DFT results

Q: What does SevenNet-0+D3(BJ) (machine-learned potential) give for CsLiTa2O6 in Pmm2 (remark: doubtful: it relaxed to a cell whose proportions differ from the given one's by over 8%; without LO-TO splitting)?
A: The highest Γ-point phonon frequency is 880 cm⁻¹.

Q: What does PBE give for hexagonal titanium diboride (+2.25% shear strain between [0001] and [1-100]) (remark: without LO-TO splitting)?
A: The highest Γ-point phonon frequency is 884 cm⁻¹.

Task: estimate the rigid-ion Morse (force field) result for GeSi3O8 in Cmmm (remark: without LO-TO splitting).
Answer: highest Γ-point phonon frequency 1022 cm⁻¹

Q: What does SevenNet-l3i5 (machine-learned potential) give for Cd2SnGeO6 in R3 (remark: without LO-TO splitting)?
A: The highest Γ-point phonon frequency is 610 cm⁻¹.

Q: What does r²SCAN give for K2GaBO4 in F-43m (at 7.5 GPa) (remark: without LO-TO splitting)?
A: The highest Γ-point phonon frequency is 1123 cm⁻¹.

Q: What does PBEsol give for CuPt-type InAlP2 (remark: without LO-TO splitting)?
A: The highest Γ-point phonon frequency is 418 cm⁻¹.

Q: What does r²SCAN give for CdHgSSe in P3m1 (remark: without LO-TO splitting)?
A: The highest Γ-point phonon frequency is 255 cm⁻¹.

Q: What does LDA give for GaAlAsSb in R3m (remark: without LO-TO splitting)?
A: The highest Γ-point phonon frequency is 329 cm⁻¹.

Q: What does MACE-MPA-0+D3(BJ) (machine-learned potential) give for InGa2AsSb2 in Cm (remark: without LO-TO splitting)?
A: The highest Γ-point phonon frequency is 234 cm⁻¹.

Q: What does PET-OMat-S (machine-learned potential) give for TaRuCoAl in P4mm (remark: without LO-TO splitting)?
A: The highest Γ-point phonon frequency is 358 cm⁻¹.

Q: What does PBE give for a sheet of BN (+2.4% uniaxial strain along a shortest lattice vector, other dimensions held) (remark: without LO-TO splitting)?
A: The highest Γ-point phonon frequency is 1297 cm⁻¹.

Q: What does PBE give for CdHgSTe in Pmm2 (remark: without LO-TO splitting)?
A: The highest Γ-point phonon frequency is 239 cm⁻¹.

Task: estimate the PBEsol result for Ba2ZrTiO6 in Fm-3m (-1% biaxial strain in the (001) plane) (remark: without LO-TO splitting).
Answer: highest Γ-point phonon frequency 798 cm⁻¹

Q: What does MACE-MPA-0 (machine-learned potential) give for LuBiSc2O6 in P4/mmm (remark: without LO-TO splitting)?
A: The highest Γ-point phonon frequency is 786 cm⁻¹.

Q: What does PET-OMAD-S (machine-learned potential) give for hexagonal diamond silicon (+0.5% biaxial strain in the (10-10) plane) (remark: without LO-TO splitting)?
A: The highest Γ-point phonon frequency is 497 cm⁻¹.
In the lab, unstrained Si (4-layer polytype, P63/mmc) shows a highest zone-centre phonon of 516 cm⁻¹ (powder, Raman at room temperature).

Q: What does PBE give for MgZnO2 in Pmn21 (-0.8% biaxial strain in the (001) plane) (remark: without LO-TO splitting)?
A: The highest Γ-point phonon frequency is 539 cm⁻¹.

Q: What does PBEsol give for a two-dimensional crystal of thallium gallium diselenide (remark: without LO-TO splitting)?
A: The highest Γ-point phonon frequency is 260 cm⁻¹.

Q: What does MACE-MPA-0 (machine-learned potential) give for CaMgOS in Pmmm (remark: without LO-TO splitting)?
A: The highest Γ-point phonon frequency is 552 cm⁻¹.

Task: estimate the r²SCAN result for Mg3ZnO4 in Pm-3m (+2.25% shear strain between [001] and [110]) (remark: without LO-TO splitting).
Answer: highest Γ-point phonon frequency 533 cm⁻¹

Q: What does SevenNet-0 (machine-learned potential) give for tetragonal perovskite BTO (+3% biaxial strain in the (100) plane) (remark: without LO-TO splitting)?
A: The highest Γ-point phonon frequency is 648 cm⁻¹.
In experiments on unstrained BaTiO3 (P4mm), the highest zone-centre phonon is 515 cm⁻¹ (single crystal, Raman).

Q: What does optB88-vdW give for cubic strontium disilicide (remark: without LO-TO splitting)?
A: The highest Γ-point phonon frequency is 399 cm⁻¹.

Task: estimate the PBE result for h-BN-type magnesium oxide (-1.6% biaxial strain in the (11-20) plane) (remark: without LO-TO splitting).
Answer: highest Γ-point phonon frequency 559 cm⁻¹
In the lab, unstrained MgO (rocksalt, Fm-3m) shows a highest zone-centre phonon of 401 cm⁻¹ (powder, IR absorption).

Q: What does r2SCAN+SOC give for half-Heusler yttrium platinum antimonide (-2% biaxial strain in the (001) plane) (remark: without LO-TO splitting)?
A: The highest Γ-point phonon frequency is 198 cm⁻¹.

Task: estimate the PBEsol result for Au3Cu in Pm-3m (+2% uniaxial strain along [001]) (remark: without LO-TO splitting).
Answer: highest Γ-point phonon frequency 168 cm⁻¹